Simulation summary

Compound & Space group & System & Functional & Remark & Result & experiment \\
\hline
zinc-blende GaAs & F-43m & +0.75% shear strain between [110] and [001] & PET-MAD-S 1.6 (machine-learned potential) & - & average lattice thermal conductivity at 300 K 37.67 W/m-K; κl,avg (300 K, no isotope scattering) 38.55 W/m-K & unstrained GaAs (F-43m): thermal conductivity = 46 W/(m K) (typical value) \\
Ir (iridium) & - & under 2.5 GPa & r2SCAN & - & electron-phonon coupling strength λ 0.420; average distance an electron travels between collisions at 300 K 8.796 nm & Ir (Fm-3m) at ambient pressure: electron–phonon coupling constant = 0.34 (by McMillan's formula, inverted McMillan formula from Tc and the Debye temperature) \\
cubic CsCaH3 (cesium calcium hydride) & Pm-3m & - & PBEsol0 & - & calculated min. direct gap 4.753 eV & - \\
rhombohedral NaYS2 (sodium yttrium sulfide) & R-3m & - & HSE06@PBE & - & calculated min. direct gap 4.238 eV & - \\
zinc blende cadmium selenide & - & +1.6% biaxial strain parallel to (001) & PBEsol & - & longitudinal wave velocity of the polycrystalline aggregate 3.557 km/s; polycrystalline shear wave velocity 1.665 km/s; elastic Debye temperature θD 182.8 K & unstrained CdSe (P63mc): longitudinal speed of sound = 3.63 km/s, transverse speed of sound = 1.59 km/s, Debye temperature = 181 K \\
antifluorite K2Se & Fm-3m & - & GW (G₀W₀@PBE) & - & calculated min. direct gap 3.813 eV & - \\
tetragonal barium peroxide & I4/mmm & - & PET-OMAD-S (machine-learned potential) & - & bulk elastic modulus 76 GPa & bulk modulus = 105 GPa \\
L1₁-ordered PtCu & - & uniaxial strain ∥ [0001]: +4.5%, transverse dimensions constant & PBE & - & average electron speed at the Fermi level 7.550 10⁵ m/s; strain energy per atom 21.64 meV atom⁻¹ & - \\
trigonal TaMoN & P3m1 & - & r2SCAN & - & bulk elastic modulus 285 GPa & - \\
LiF (lithium fluoride) & - & +0.5% biaxial strain parallel to (111) & SCAN & doubtful & orientationally averaged effective hole mass (harmonic average) 2.345 mₑ & - \\
rhombohedral B2PSb & R3m & +2% biaxial strain parallel to (0001) & rev-vdW-DF2 & - & lowest Γ-point phonon frequency excluding acoustic modes (imaginary reported as negative) 149.5 cm-1 & - \\
tetragonal Hf2Ge & I4/mcm & +2.4% biaxial strain parallel to (001) & PBE & - & mean atomic volume 20.3 Å³ per atom & - \\
AlB2-type niobium diboride & - & under 4 GPa & PBEsol & - & basal-plane resistivity due to electron-phonon scattering at 300 K 8.084 μΩ-cm; phonon-limited electrical resistivity ρc at 300 K 7.807 μΩ-cm; electron-phonon coupling strength λ 0.664; average distance an electron travels between collisions at 300 K 8.168 nm & NbB2 (P6/mmm) at ambient pressure: resistivity = 12 μΩ cm (293 K), electron–phonon coupling constant = 0.36 (polycrystal, by McMillan's formula, McMillan formula from calorimetric Tc and Debye temperature); NbB2 (hexagonal, P6/mmm) at ambient pressure: resistivity = 32 μΩ cm \\
trigonal VZr2N3 & P-3m1 & - & PET-OMat-S (machine-learned potential) & - & enthalpy of formation -1.50 eV atom⁻¹ & - \\
rhombohedral NaBiSe2 & R-3m & lattice fixed to that of NaInSe2 & PBEsol & - & average nearest-neighbor distance 2.879 Å; mean distance d_avg of the 6 nearest atoms from the Bi site 2.878 Å & - \\
rhombohedral ordered Sc0.5In0.5N & R-3m & - & PBEsol & - & effective mass of electrons 0.41 mₑ & - \\